[r2SCAN+rVV10] Ti2HfSiO8 (space group Pmmm): calculated Eg = 1.8 eV
[HSE06@PBE] W3MoO12 (space group I4mm): calculated Eg = 2.0 eV
[revTPSS] Mo2WC3 (space group P-6m2), +2% uniaxial strain along [1-100]: calculated Eg = 0.0 eV
[B3LYP] Cd4S3Se (space group P3m1): calculated Eg = 2.0 eV
[r2SCAN+rVV10] Pb2ZrTiO6 (space group P4mm): calculated Eg = 2.8 eV
[HSE06@PBE] GaIn3Se2S2 (space group P3m1), +3% biaxial strain in the (0001) plane (remark: doubtful: the step to a band edge, which was taken from another method's bands, may not hold here): calculated Eg = 0.0 eV
[PBE] Zr2CaBaO6 (space group P4/mmm): calculated Eg = 3.2 eV
[PBEsol] ZrNbO4 (space group P-4m2), +2.4% biaxial strain in the (001) plane: calculated Eg = 0.0 eV
[PBE] PbSrSn2O6 (space group P4mm): calculated Eg = 0.9 eV
[PBE0] InP, +0.8% uniaxial strain along [001]: calculated Eg = 2.0 eV [observed: unstrained InP (F-43m): band gap = 1.34 eV (298 K)]
[LDA] Nb4HfN5 (space group I4/mmm), +1.5% uniaxial strain along [001]: calculated Eg = 0.0 eV
[SCAN] GaZnMn6C2 (space group P4/mmm): calculated Eg = 0.0 eV
[LDA] PbSiN2 (space group P3m1), +1% biaxial strain in the (0001) plane: calculated Eg = 0.8 eV
[PBE] PbSnCs2Cl6 (space group P4/mmm): calculated Eg = 1.3 eV
[LAK] Sn2Cu5Pd (space group Pm), +1% uniaxial strain along [100]: calculated Eg = 0.0 eV
[PBEsol] Ag4SrAsSb (space group R3m), -2.4% uniaxial strain along [0001]: calculated Eg = 0.0 eV
[PBE] Zn3Mg2O5 (space group R3m): calculated Eg = 1.3 eV [observed: Zn0.6Mg0.4O (alloy, wurtzite, P63mc): optical gap = 4.35 eV (film, 298 K, direct-gap plot, excitonic edge, barrier layer, optical transmittance)]
[PBE0] In3SbP2 (space group I-4m2): calculated Eg = 0.9 eV
[HSE06] bismutocolumbite (NbBiO4): calculated Eg = 4.3 eV [observed: optical gap = 3.08 eV (at an unstated temperature, by diffuse reflectance, on a polycrystal)]
[PBEsol] GaSb (space group P6/mmm): calculated Eg = 0.0 eV [observed: GaSb (sphalerite, F-43m): band gap = 0.72 eV]
[HSEsol] V2CuS4 (space group Fd-3m), at 4.5 GPa: calculated Eg = 0.0 eV [observed: V2CuS4 (spinel, Fd-3m) at ambient pressure: band gap = 0 eV (a metal, no gap)]
[GW (G0W0@LDA)] Cs2ClBr (space group P4/mmm), +3.6% biaxial strain in the (001) plane: calculated Eg = 6.9 eV
[PBE] VSiC2 (space group Pm): calculated Eg = 0.0 eV
[GW (G0W0@PBE)] β-LiAsSe2: calculated Eg = 1.3 eV [observed: band gap = 1.11 eV (powder)]